Computed values

crystal, symmetry, measured, theory, remark, calculated E_g [eV]
NaMn2Ge2, I4/mmm, -, r2SCAN, -, 0.00
rhombohedral LuPtI, R-3m, -, HSE06, -, 0.67
orthorhombic Sr(BrO3)2, Fdd2, -, HSE06, -, 6.10
tetragonal Nd5AgSe8, I-4, -, HSE06, 4f levels left out, 2.14
orthorhombic ZnBeSe2, Pmc2_1, -, r2SCANh, -, 3.59
alpha-BiI, -, "band gap 0.17 eV (roughly, a direct gap, at 80 K, by angle-resolved photoemission, on a single crystal)", HSE06, -, 1.16
PbHfO3, R3c, "PbHfO3 (perovskite, Pbam): band gap 3.4 eV (optical measurement)", HSE06, -, 4.17
Na4Ag3Cl7, R-3m, -, r2SCAN+rVV10, -, 2.17
TlZr2O5F, Cm, -, r2SCANh, -, 4.01
orthorhombic ScMoB4, Cmmm, -, r2SCAN, -, 0.00
tetragonal Mn2RhAu, I4/mmm, -, r2SCAN, -, 0.00
NaCl-type YAs, -, -, r2SCAN, -, 0.00
tetragonal CaI2, I4_1/amd, CaI2 (P-3m1): band gap 6.0 eV, HSE06, -, 4.52
orthorhombic SrLuCuS3, Cmcm, -, HSE06, -, 2.27
SrHf(BO3)2, R-3c, -, HSE06, -, 7.09
TaOF3, I-4, -, HSE06, -, 6.27